Calculated properties

tetragonal Al8PdY2 (P4/mmm, tetragonal) / r2SCAN / volume: 18.6 Å³ per atom
Ag2BiO3 (Pnna) / r2SCAN / volume: 15.3 Å³ per atom [observed: volume 15.03 Å³/atom (diffraction)]
CaY2CuAu2In3 (Amm2) / r2SCAN / mean Bader basin volume (Ca): 13.6 Å³ / mean Bader basin volume (Y): 16.1 Å³ / mean Bader basin volume (Cu): 18.4 Å³ / mean Bader basin volume (Au): 30.4 Å³ / mean Bader basin volume (In): 25.1 Å³
Rh3Ir4 (I4/mmm) / r2SCAN / absorption of a small sphere in water (400 to 700 nm): 6.4 μm²/μm³ / absorption of a small sphere in water (700 to 1350 nm): 1.7 μm²/μm³
Tl2AgSn3S8 (R3m) / r2SCAN+rVV10 / band centre from the Fermi level (filled shells, Sn 5s): -8.60 eV / electrons per atom (filled shells, Sn 5p): 2.0 / electrons per atom (filled shells, S 3p): 4.6 / band centre from the Fermi level (filled shells, S 3p): -2.96 eV
monoclinic MnH2C6O4S (C2/c, monoclinic) / r2SCAN+rVV10 / calculated band gap: 2.27 eV
tetragonal AgAlGa (I4mm, tetragonal) / r2SCAN / absorption of a small sphere in water (400 to 700 nm): 5.6 μm²/μm³ / absorption of a small sphere in water (700 to 1350 nm): 1.7 μm²/μm³
orthorhombic Ga5InPd2 (Immm, orthorhombic) / r2SCAN / resistivity times mean free path along worst axis: 21.6 ×10⁻¹⁶ Ω m²
tetragonal Ge4MgPt3Sr2 (P-4m2, tetragonal) / r2SCAN / wavelength (dip in reflectance): 400 nm / reflectance (dip in reflectance): 27 %
orthorhombic Fe3Mn (Imm2, orthorhombic) / r2SCAN / plasma frequency: 6.12 eV / rms Fermi velocity: 5.46 ×10⁵ m/s / resistivity times mean free path: 9.33 ×10⁻¹⁶ Ω m² / lowest plasma frequency: 5.93 eV / highest plasma frequency: 6.39 eV / resistivity times mean free path along best axis: 8.19 ×10⁻¹⁶ Ω m²
KV2Br6 (C2/m) / HSE06 / calculated band gap: 1.13 eV
PdSb2O6 (P-31m) / r2SCAN / mean Bader charge (Pd): 1.22 e / mean Bader charge (Sb): 3.04 e / mean Bader charge (O): -1.22 e
rhombohedral Ba2Pd3Sn (R-3m, rhombohedral) / r2SCAN / states at Fermi level with spin-orbit coupling: 0.73 per eV per atom
trigonal Sc3Zn8Zr (P3m1, trigonal) / r2SCAN / net magnetic moment: 0.19 μB per atom
orthorhombic Ca5In6Sc (Immm, orthorhombic) / r2SCAN / plasma frequency: 4.11 eV / rms Fermi velocity: 6.50 ×10⁵ m/s / resistivity times mean free path: 20.2 ×10⁻¹⁶ Ω m² / lowest plasma frequency: 3.94 eV / highest plasma frequency: 4.37 eV / resistivity times mean free path along best axis: 18.6 ×10⁻¹⁶ Ω m²
orthorhombic FrLiCmO3 (Cmcm, orthorhombic) / HSE06 / calculated band gap: 0.42 eV